| formula | space group | case | experiment | functional | result |
|---|---|---|---|---|---|
| Cs₃YTe₃ | C2/m | - | - | r2SCAN | net magnetic moment μ 0.00 μ_B/atom |
| CsIn₃O₅ (1 0 1) | Pnma | - | - | the study of adsorption in HSE06+D4 (starting from r2SCAN's structures) | E_ads of NH₃ (HSE06+D4) -0.75 eV |
| NiIn₁₅Se₁₆S₈ | Cm | - | - | r2SCAN+rVV10 | net magnetic moment μ 0.00 μ_B/atom |
| UMoO6 | P21/c | - | - | r2SCAN+rVV10 | bulk modulus K 27 GPa |
| SnTa2O6 | Pnma | - | SnTa2O6 (Cc): volume = 12.85 Å³/atom (diffraction) | r2SCAN | volume 13.8 A^3/atom |
| YRhO₃ | Pnma | - | - | r2SCAN | crystallographic density Dx 6.99 g/cm^3; formation energy with respect to competing phases -45 meV/atom; crystal binding energy relative to isolated atoms 6.06 eV/atom |
| In₃AsSe₃ | Cm | - | - | r2SCAN+rVV10 | lowest antisite pair formation energy 3.07 eV |
| Föppl-structure lithium peroxide | - | - | optical gap = 3.0 eV (powder, 295 K, UV/Vis diffuse reflectance), density = 2.297 g/cm³ | HSE06 | calculated smallest direct band-gap energy Eg,dir 4.69 eV; crystallographic density Dx 2.38 g/cm^3; formation energy with respect to competing phases -5 meV/atom |
| diindium pentatelluride(II) | - | - | - | r2SCAN+rVV10 | exfoliation energy (E_exf) 18.7 meV Å⁻² |
| Sn₅Se₄ | P2₁/c | compare: mixture | - | LDA against the same mixture relaxed again | LDA energy relative to the mixture of competing phases 94 meV/atom |
| Ba₃Bi₅ | Fdd2 | - | - | r2SCAN+rVV10 | elongation of the equilibrium morphology 1.05; Wulff shape flatness 1.11; largest {hkl} Wulff area fraction 28 %; average surface energy of the equilibrium crystal shape 0.517 J m⁻²; nanoparticle formation energy (size 5 nm) -0.742 eV/atom; sphericity Ψ of the equilibrium particle shape 0.95 |
| BaSnS2 | P21/c | - | band gap = 2.4 eV (monoclinic) | HSE06 | calculated E_gap 2.33 eV |